Computed values

- Na2Pd3O4 in Immm: HSE12 calculated max. energy gap near E$_{F}$ 2.578 eV, calculated energy of the lowest unoccupied state relative to the highest occupied state 2.578 eV
- CdZn3Sn2O8 in R-3m, neutral O vacancy (next to 1 Sn and 3 Zn), 28-atom cell: HSEsol calculated max. energy gap near E$_{F}$ 1.213 eV, calculated energy of the lowest unoccupied state relative to the highest occupied state 1.213 eV
- MnPt$_{2}$Se$_{6}$, neutral $\mathrm{Se_{Pt}}$ in a sheet, 27 atoms/cell: HSE06 calculated max. energy gap near E$_{F}$ 0.876 eV, calculated energy of the lowest unoccupied state relative to the highest occupied state 0.876 eV, net spin magnetization integrated over the cell 9 Bohr magnetons, maximum atom-resolved spin moment 3.703 Bohr magnetons
- TaO$_{2}$F in Imma, No. 74, $\mathrm{Ti_{Ta}}$, 1/8 substitution: HSE06 calculated max. energy gap near E$_{F}$ 3.000 eV, calculated energy of the lowest unoccupied state relative to the highest occupied state 0.273 eV, net spin magnetization integrated over the cell 1 Bohr magnetons, maximum atom-resolved spin moment 0.259 Bohr magnetons; vs measured: undoped TaO2F (perovskite-type with empty A site, Pm-3m): band gap = 4.1 eV (powder, diffuse reflectance)
- RbSnCl$_{3}$ in R-3, No. 148, neutral $\mathrm{Sn_{Cl}}$, 30 atoms/cell: DD-RSH-CAM (remark: doubtful) calculated max. energy gap near E$_{F}$ 2.541 eV
- ordered GaSe$_{0.5}$S$_{0.5}$ in R3m, No. 160: rev-vdW-DF2 calculated max. energy gap near E$_{F}$ 1.020 eV, calculated energy of the lowest unoccupied state relative to the highest occupied state 1.020 eV
- CsCr$_{5}$S$_{8}$ in C2/m, No. 12, $\mathrm{Cl_{S}}$ (site 1 of 4), 1/16 substitution: PBEsol0 (remark: not the ground state) calculated max. energy gap near E$_{F}$ 1.034 eV, calculated energy of the lowest unoccupied state relative to the highest occupied state 0.657 eV, net spin magnetization integrated over the cell 31 Bohr magnetons, maximum atom-resolved spin moment 3.340 Bohr magnetons
- Sr$_{4}$SbBr$_{5}$ in C2/m, No. 12, neutral $\mathrm{Sb_{Br}}$ (site 2 of 3), 30 atoms/cell: HSE06 calculated max. energy gap near E$_{F}$ 1.554 eV, calculated energy of the lowest unoccupied state relative to the highest occupied state 1.554 eV
- Sr$_{2}$CrTaO$_{6}$ in I4/m, No. 87, $\mathrm{In_{Sr}}$, 1/8 substitution: HSE06 (remark: not the ground state; doubtful) calculated max. energy gap near E$_{F}$ 1.264 eV
- PbCd$_{3}$Se$_{2}$Te$_{2}$ in Pm, No. 6, neutral $\mathrm{Te_{Pb}}$, 32 atoms/cell: r2SCAN+rVV10 calculated max. energy gap near E$_{F}$ 0.859 eV, calculated energy of the lowest unoccupied state relative to the highest occupied state 0.859 eV
- ThFeH$_{6}$ in R-3m, No. 166, neutral $\mathrm{O_{i}}$, 32 atoms/cell: HSE06 calculated max. energy gap near E$_{F}$ 3.286 eV, calculated energy of the lowest unoccupied state relative to the highest occupied state 3.286 eV
- ordered Cd$_{0.5}$Hg$_{0.5}$S$_{0.5}$Se$_{0.5}$ in Pmn2$_{1}$, No. 31, neutral $\mathrm{Hg_{Cd}}$, 32 atoms/cell: HSE06 calculated max. energy gap near E$_{F}$ 0.786 eV, calculated energy of the lowest unoccupied state relative to the highest occupied state 0.786 eV
- AgCuHgGeS4 in I-4, Cl substituting for S, 1 in 16: HSE06 calculated max. energy gap near E$_{F}$ 0.864 eV, calculated energy of the lowest unoccupied state relative to the highest occupied state 0.000 eV
- Pt$_{3}$SnSeS$_{7}$ in Cm, No. 8, $\mathrm{Au_{Pt}}$ (site 3 of 3), 8.33% Au doping: HISS (remark: doubtful: the step to a band edge, which was taken from another method's bands, may not hold here) calculated max. energy gap near E$_{F}$ 0.930 eV, calculated energy of the lowest unoccupied state relative to the highest occupied state 0.930 eV
- SnTe in Pnma, No. 62, $\mathrm{Se_{Te}}$, 25% Se doping: vdW-DF-cx calculated max. energy gap near E$_{F}$ 0.361 eV, calculated energy of the lowest unoccupied state relative to the highest occupied state 0.361 eV; vs measured: undoped SnTe (phase not stated): band gap = 0.3 eV (4 K, approximate)
- InAsO$_{4}$ in Cmcm, No. 63: HSE06 calculated max. energy gap near E$_{F}$ 3.521 eV, calculated energy of the lowest unoccupied state relative to the highest occupied state 3.521 eV